First-principles data

LDA run on HfZr2TiO8 (hafnium zirconium titanium oxide) (Cmm2, No. 35) finished: average volume per atom = 12 Å3/atom
PET-OMat-S (machine-learned potential) run on TlCuAgInCl6 (R3, No. 146) finished: average volume per atom = 30 Å3/atom
WC run on intermetallic BaAg2Sn2 (I4/mmm, No. 139) finished: average volume per atom = 26 Å3/atom; vs experiment: volume 26.26 Å³/atom (diffraction)
HSE06 run on Ga2AlP2As (P-3m1, No. 164), pressurized to 4.5 GPa finished: average volume per atom = 17 Å3/atom
PBEsol run on intermetallic Mo2CrMn3 (R-3m, No. 166), +0.5% isotropic strain within the (0001) plane finished: average volume per atom = 12 Å3/atom
GAM run on InAl4P4Sb (R3m, No. 160), +1.5% uniaxial deformation along [11-20] finished: average volume per atom = 24 Å3/atom
optB86b-vdW run on PdInSn (P42/mmc) finished: average volume per atom = 22 Å3/atom
r²SCAN run on Na4AuHCl2 (P2/m, No. 10) finished: average volume per atom = 22 Å3/atom
PBEsol run on Pb3MgS4 (lead magnesium sulfide) (R-3m, No. 166) finished: average volume per atom = 24 Å3/atom
SevenNet-0 (machine-learned potential) run on RbClF2 (R-3m) (remark: doubtful: it relaxed to a cell whose proportions differ from the given one's by over 8%) finished: average volume per atom = 27 Å3/atom
vdW-DF2 run on Mg4ZnCdS6 (magnesium zinc cadmium sulfide) (C2/m, No. 12) finished: average volume per atom = 19 Å3/atom
optB88-vdW run on disilver trioxide (Fdd2, No. 43), -1% isotropic strain within the (100) plane (remark: doubtful: it relaxed to a cell whose proportions differ from the given one's by over 8%) finished: average volume per atom = 13 Å3/atom; vs experiment: unstrained Ag2O3 (Fdd2): volume 12.36 Å³/atom (diffraction)
PBEsol run on Ba2SiO4 (Fddd) finished: average volume per atom = 17 Å3/atom; vs experiment: Ba2SiO4 (Pnma): volume 15.84 Å³/atom (diffraction)
CHGNet 0.3.0 (machine-learned potential) run on CoSb2-type iridium dinitride (remark: doubtful) finished: average volume per atom = 9 Å3/atom
r²SCAN run on In7AlAs8 (indium aluminum arsenide) (R3m, No. 160) finished: average volume per atom = 28 Å3/atom
sX-LDA run on silver(I) cyanide (P6mm, No. 183) finished: average volume per atom = 18 Å3/atom